Simulation summary

When Co (P63/mmc) is measured, the ordered moment is 1.71 μB (powder, for Co). DFT-PBE gives hcp Co (P63/mmc) a spin contribution to the Co magnetic moment of 1.69 Bohr magnetons.

LAK gives LuCo3B2 (P6/mmm) a spin contribution to the Co magnetic moment of 0.93 Bohr magnetons.

MS2 gives Co2Al5 (P63/mmc) a spin contribution to the Co magnetic moment of 0.00 Bohr magnetons.

PBE+D3 gives Co3Al2Si3O12 (Ia-3d) (remark: D3 may have made this false) a spin contribution to the Co magnetic moment of 2.55 Bohr magnetons.